When As₁₂PrRu₄ (space group Im3̄) is calculated with r2SCAN meta-GGA, the D_calc is 7.70 g/cm3, the energy above the convex hull of competing phases is 1 meV per atom and the density of states at the Fermi energy is 0.39 per eV per atom. When an As₄HgMnO₁₂(0001) slab (space group P3̄1m) is calculated with learned potential, on a structure that it relaxed and DFT didn't, the adsorption energy of H₂O predicted by a machine-learned interatomic potential on its own optimized structure, with no DFT optimization is -1.15 eV, the adsorption energy of NH₃ predicted by a machine-learned interatomic potential on its own optimized structure, with no DFT optimization is -1.71 eV and the ΔE_ads(H₂O) − ΔE_ads(NH₃) predicted by a machine-learning force field (MLFF) on a structure relaxed by the MLFF rather than DFT is 0.56 eV. When the (110) surface of Na2TiO3 (space group Cc) is calculated with r2SCAN meta-GGA (remark: may be polar), the surface energy is 0.72 J/m². We ran r2SCAN meta-GGA on the (150) surface of Pt2CuB (space group Cmcm) and found that its surface energy is 1.48 J/m². We ran r2SCAN meta-GGA on Ir₃Sn₇ (space group Im3̄m) and found that its D_calc is 11.16 g/cm3, its energy above the convex hull of competing phases is 23 meV per atom, its cohesive energy Ec is 4.67 eV per atom and its density of states at the Fermi energy is 0.09 per eV per atom. We ran r2SCAN meta-GGA on Al₅Ir₃Li₄ (space group Imm2) and found that its D_calc is 7.59 g/cm3, its energy above the convex hull of competing phases is -4 meV per atom, its cohesive energy Ec is 4.51 eV per atom and its density of states at the Fermi energy is 0.34 per eV per atom. We ran r2SCAN meta-GGA on an Al₄Fe₇Ga(101̄4) slab (space group P3̄m1) and found that its hydrogen adsorption energy calculated with the r²SCAN functional is -0.42 eV, its nitrogen adsorption energy calculated with the r²SCAN functional is -0.92 eV and its E_ads(H) − E_ads(N) (r2SCAN) is 0.51 eV. When MnNi₃Si₈ (space group Pm3̄m) is calculated with r2SCAN meta-GGA (remark: the magnetic order is undecided), the maximum local magnetic moment is 1.22 μB, the saturation magnetisation μ_0M_s is 0.08 T, the magnitude of the spin polarisation of the Fermi-level density of states is 37 % and the min(E_non-FM) − EFM is 0.0 meV per magnetic atom. We ran r2SCAN meta-GGA on Ba2Sc2O5 (space group Pbcm) and found that its modulus of rigidity is 51 GPa and its elastic modulus (E) is 132 GPa. When In₂S₄Sr (space group Pnma) is calculated with HSE06 hybrid DFT, the computed minimum vertical gap between the valence and conduction bands is 2.53 eV and the computed band gap with SOC is 2.39 eV. We ran r2SCAN meta-GGA on Na₂O₃Ru (space group C2/c) and found that its average volume per atom is 11.1 A^3/atom. When Na2O3Ru (C2/c) is measured, the volume is 11.30 Å³/atom (diffraction). When LiIrSn2 (space group Fm-3m) is calculated with optB86b-vdW, the E_f is -0.28 eV per atom. We ran r2SCAN+U on CrTaMo2O10 (space group P21/m) and found that its E_f is -2.27 eV per atom. We ran r2SCAN meta-GGA on the (10-11) surface of La2NS (space group P63/mmc) and found that its surface energy is 0.90 J/m². We ran r2SCAN+rVV10 on BaN₂Sn₂Tl (space group P3̄m1) and found that its computed energy gap is 0.00 eV. When As₃Ba₅ (space group P6₃/mcm) is calculated with HSE06 hybrid DFT, the computed minimum vertical gap between the valence and conduction bands is 0.71 eV. We ran r2SCAN+rVV10 on As₁₂MoSb₁₁Te₃₆ (space group Pm) and found that its modulus of rigidity is 17 GPa and its elastic modulus (E) is 42 GPa. We ran r2SCAN meta-GGA on CRu₂SiW₃ (space group Fd3̄m) and found that its D_calc is 14.47 g/cm3, its energy above the convex hull of competing phases is 115 meV per atom, its cohesive energy Ec is 7.11 eV per atom and its density of states at the Fermi energy is 0.55 per eV per atom. When an oxygen-site vacancy in HfK₂O₃ (space group Immm) is calculated with the study of a defect (r2SCAN+rVV10, against HSE06's band edges), the E_f(defect) at EF = (EV + EC)/2 for the most favorable chemical potentials is -0.29 eV. We ran r2SCAN meta-GGA on In₂NZr₆ (space group Fm3̄m) and found that its D_calc is 7.19 g/cm3, its energy above the convex hull of competing phases is 79 meV per atom, its cohesive energy Ec is 5.50 eV per atom and its density of states at the Fermi energy is 0.91 per eV per atom. We ran r2SCAN meta-GGA on a Pt₆SiSr₂(0001) slab (space group R3̄m) and found that its work function φ is 4.89 eV. We ran r2SCAN+rVV10 on Ca₃Li₄N₆Si₂ (space group C2/m) and found that its E_f is -1.20 eV per atom. When inverse trirutile Cr₂MoO₆ is calculated with r2SCAN+U, the average volume per atom is 10.3 A^3/atom. We ran r2SCAN meta-GGA on BrCsPb₂₆Se₂₆ (space group Fm3̄m) and found that its D_calc is 7.82 g/cm3, its energy above the convex hull of competing phases is 26 meV per atom and its cohesive energy Ec is 3.31 eV per atom. We ran r2SCAN meta-GGA on a Ba₇O₂₁Ta₆(0001) slab (space group R3̄m) and found that its molecular H₂ adsorption energy (DFT, r2SCAN) is -0.10 eV. When Zr3Tl2B4 (space group C2/m) is calculated with r2SCAN meta-GGA, the computed energy gap is 0.00 eV. We ran r2SCAN+rVV10 on Ge2SiO6 (space group C2/m) and found that its energy separation to the next conduction band at the CBM is 2.20 eV, its smallest separation ΔE_min to the next band for near-edge hole states is 0.11 eV, its hole effective mass in the lightest direction is 1.34 m₀, its mh* along the heaviest direction is 22.49 m₀, its energy separation between the VBM and the opposite-spin valence band edge is 0.00 eV and its separation ΔE between the top valence band and the next lower band at the hole band edge is 0.38 eV. When AlHNa₂O₄Th (space group I4/mcm) is calculated with DFT (PBEsol), the K0 is 96 GPa. When a Bi₈InO₄₈RhSc₆Sr₁₆(110) slab (space group P1̄) is calculated with r2SCAN meta-GGA (remark: may be polar), the surface energy is 1.18 J/m². When Ba₂CoN₃Na (space group P2₁/m) is calculated with r2SCAN meta-GGA, the maximum local magnetic moment is 1.42 μB, the saturation magnetisation μ_0M_s is 0.00 T and the min(E_non-FM) − EFM is -33 meV per magnetic atom. We ran r2SCAN+U on Ca₃O₁₂Ti₅ (space group R3̄c) and found that its D_calc is 3.67 g/cm3 and its energy above the convex hull of competing phases is 9 meV per atom. We ran HSE06 hybrid DFT on brannerite-type O₆ThTi₂ and found that its E_f is -3.49 eV per atom. In the lab, it shows a formation enthalpy of -3097 kJ/mol (298 K, oxide melt drop solution calorimetry).